DFT results

Task: estimate the MACE-MPA-0 (machine-learned potential) result for Fe₄CoPd₂Ni (R3m).
Answer: cell volume per atom 13.0 Å^3/atom

Q: What does PET-OMat-S (machine-learned potential) give for Ni₃CuAl₄ (P4/mmm) (-1.5% uniaxial strain along [001])?
A: The cell volume per atom is 12.2 Å^3/atom.

Experiment gives GaAs (F-43m) a volume of 22.59 Å³/atom (diffraction).
Q: What does GGA-PBE give for gallium arsenide (GaAs)?
A: The cell volume per atom is 24.0 Å^3/atom.

Q: What does PET-MAD-S 1.6+D3(BJ) (machine-learned potential) give for ordered GaSe₀.₈₇₅S₀.₁₂₅ (P3m1) (+1% biaxial strain in the (0001) plane)?
A: The cell volume per atom is 24.3 Å^3/atom.

Task: estimate the GGA-PBEsol result for Si₂CGe (Cm) (-2.4% biaxial strain in the (010) plane).
Answer: cell volume per atom 14.5 Å^3/atom

Q: What does GGA-PBEsol give for TiCoNi2Al2 (Amm2) (+0.8% uniaxial strain along [010])?
A: The cell volume per atom is 12.3 Å^3/atom.

In the lab, AlSb (F-43m) shows a volume of 28.86 Å³/atom (diffraction).
Task: estimate the MACE-MPA-0+D3(BJ) (machine-learned potential) result for wurtzite aluminum antimonide (P6₃mc).
Answer: cell volume per atom 28.9 Å^3/atom

Q: What does SevenNet-0 (machine-learned potential) give for Mo3CrN4 (P-6m2) (-1.6% biaxial strain in the (0001) plane)?
A: The cell volume per atom is 9.7 Å^3/atom.

Q: What does GGA-PBEsol give for Cd4SSeTe2 (Pm) (+3% biaxial strain in the (001) plane)?
A: The cell volume per atom is 30.9 Å^3/atom.

Q: What does PET-OMat-S (machine-learned potential) give for SnGeSiS₆ (Cc) (at 3 GPa)?
A: The cell volume per atom is 22.8 Å^3/atom.

Q: What does SevenNet-0 (machine-learned potential) give for PrYO₂F₂ (R3m)?
A: The cell volume per atom is 14.6 Å^3/atom.

Task: estimate the r2SCAN meta-GGA result for Ti3CrCN3 (Cm) (-1% uniaxial strain along [001]).
Answer: cell volume per atom 9.4 Å^3/atom